DFT results

rock-salt MgS [Fm-3m], +3% biaxial strain in the (001) plane by BLYP+D3 => volume 19.1 Å³ per atom [experiment: unstrained MgS (Fm-3m): volume = 17.61 Å³/atom (diffraction)]
MoVP2I2 [P-6m2] by LAK => density of states within about 0.2 eV of the Fermi level 0.307 states/eV per atom, spin polarisation near the Fermi level 95.84 %, largest spin moment on one atom 1.683 μB
NaRbO8I2 [R-3m] by DFT (PBEsol) (remark: doubtful) => hole mass (harmonic mean over directions) 4.044 m_e
C, 2D form, uniaxial ε = +3% along the shortest lattice translation by DFT (PBE) => energy relative to the unstrained cell 22.39 meV/atom, uniaxial stress, positive in tension 9.572 N/m
PtTiSiGe [Pmc2_1], under biaxial strain of +4.5% in the (001) plane by r2SCAN meta-GGA => strain normal to the (001) plane -4.647 %
P [Cmce], under biaxial strain of +1.6% in the (010) plane by PBE+D3(BJ) => volume 18.2 Å³ per atom [experiment: unstrained P (Cmce): volume = 19.03 Å³/atom (293 K, diffraction)]
ZnMnAsF [P3m1], at 6 GPa by DFT-LDA => net moment 1.14 μB per atom
ZnSnPAs [I212121] by DFT (PBE) => lattice constant a 5.800 Å, lattice constant b 5.830 Å, lattice constant c 11.70 Å, density 4.870 g/cm³, mean distance to the nearest neighbour 2.469 Å, shortest distance from Zn to its first shell of neighbours 2.405 Å
fluoroperovskite CaCsF3 by GW (G0W0@PBE) => calculated band gap 10.17 eV
Hf2PbSnO6 [Amm2] by r2SCAN meta-GGA => mean electron mass 0.35 electron masses
Sn2BiNaO6 [P4mm] by MACE-MPA-0 (machine-learned potential) => volume 14.0 Å³ per atom
Rh by r2SCAN meta-GGA => volume 13.7 Å³ per atom [experiment: volume = 13.75 Å³/atom (diffraction)]
ordered InAs0.625Sb0.375 [Pm] by DFT (PBE) => volume 32.2 Å³ per atom
MgPbS2 [R3m] by TPSS => calculated band gap 1.27 eV
WMoS4 [P-6m2], +2% uniaxial strain along [1-100] by PBE+D3(BJ) => mean transverse strain -0.336 %
Nb2WTiO8 [Pm], +1.6% biaxial strain in the (001) plane, other dimensions held by r2SCAN meta-GGA => density of states within about 0.4 eV of the Fermi level 0.483 states/eV per atom, mean in-plane stress, positive in tension 8.108 GPa
InAu4Sb [R3] by PET-OMAD-S (machine-learned potential) => energy of formation -0.04 eV per atom
NbTaVC3 [P3m1] by DFT (PBEsol) => energy of formation -0.57 eV per atom
alpha-NiS [P63/mmc], +2.4% biaxial strain in the (11-20) plane by PET-OMat-S (machine-learned potential) => lowest optical phonon at the zone centre (negative if imaginary) 72.50 cm⁻¹
Ni2FeMn [Pmmm], under biaxial strain of +0.8% in the (001) plane by MEAM (force field) (remark: not the ground state) => volume 11.7 Å³ per atom
AlInSc5N7 [Cm] by PET-OMat-S (machine-learned potential) (remark: without LO-TO splitting) => top optical phonon 642 cm⁻¹
SnSi7C4Ge4 [P3m1], under biaxial strain of -0.8% in the (0001) plane by DFT (PBEsol) => lattice constant a 3.501 Å, lattice constant c 23.82 Å, density 4.293 g/cm³, mean distance to the nearest neighbour 2.064 Å, shortest distance from Ge to its first shell of neighbours 2.270 Å, longest distance from Ge to its first shell of neighbours 2.387 Å
LiNaO [I4/mmm] by MACE-MPA-0+D3(BJ) (machine-learned potential) => lowest optical phonon at the zone centre (negative if imaginary) -123.0 cm⁻¹
Al2NiO4 spinel, [110] axis strained uniaxially by -1.5% by PET-OMat-S (machine-learned potential) => energy relative to the unstrained cell 1.580 meV/atom, uniaxial stress, positive in tension -3.484 GPa
Ge3Si3P4As2, 2D form, isotropic in-plane strain of +2% by PET-OMat-S+D3(BJ) (machine-learned potential) => energy relative to the unstrained cell 7.222 meV/atom, mean in-plane stress, positive in tension 1.715 N/m
PdTiSi2 [Pmc2_1], under biaxial strain of +0.5% in the (100) plane by DFT (PBEsol) => density of states within about 0.2 eV of the Fermi level 0.430 states/eV per atom, energy relative to the unstrained cell 0.230 meV/atom, mean in-plane stress, positive in tension 0.785 GPa
NiCo2RuSi8 [Pmmm], [010], [100] shear strain component = +2.4% by DFT (PBE) => density of states within about 0.4 eV of the Fermi level 0.346 states/eV per atom
TaTiGeSi3 [C222], under biaxial strain of -4.5% in the (010) plane by LDA+SOC => density of states within about 0.4 eV of the Fermi level 0.304 states/eV per atom
WMo3Te8 [Imm2], +2% biaxial strain in the (010) plane by r2SCAN+rVV10 => mean electron mass 0.78 electron masses
Sb3AlAs4 [Pmm2] by DFT (PBEsol) => volume 23.6 Å³ per atom
Co2NiPt [C2/m] by DFT (PBEsol) => volume 11.7 Å³ per atom
PtCoFe2 [Amm2], [001] axis strained uniaxially by +1.5% by r2SCAN meta-GGA => net moment 2.06 μB per atom